## tetragonal KCuBr2Cl (I4/mcm, tetragonal)
r²SCAN+rVV10 results
mean atomic volume: 25 Å3/atom

## trigonal CaF2·6H2O (P321, trigonal)
an optimally tuned hybrid (PBE-based) results
excess of the minimum direct energy gap over Eg as predicted by the optimally tuned hybrid: 0.00 eV
optimally tuned short-range exact-exchange fraction: 43.9 %
second central moment of the Wannier function used in the tuning procedure: 0.94 Å²

## tetragonal MnI2 (P42/nmc, tetragonal)
r²SCAN+U+rVV10 results
calculated minimum direct band gap: 3.32 eV
lab value: MnI2 (P-3m1): band gap = 4.4 eV (film, 1 layer, scanning tunnelling microscopy and spectroscopy)

## trigonal CsAlAsBr7 (P3m1, trigonal)
r²SCAN+rVV10 results
formation energy per atom: -1.1 eV atom⁻¹

## monoclinic TlAl3Te5 (P21, monoclinic)
r²SCAN+rVV10 results
calculated energy gap: 1.2 eV

## beta-Na3SbS4
G₀W₀@r²SCAN (with r²SCAN's spin-orbit coupling added) results
calculated direct QP gap (G₀W₀+SOC): 3.95 eV
calculated difference between the direct and fundamental band gaps (G0W0+SOC): 0.11 eV

## cubic KBaCoF6 (F-43m, cubic)
r²SCAN+U results
decomposition energy per F2 released: 3.82 eV per molecule
mass loss as F2 in the first decomposition step: 5.4 %

## tetragonal K2Mg2AsP (P4/nmm, tetragonal)
r²SCAN+rVV10 results
formation energy per atom: -0.8 eV atom⁻¹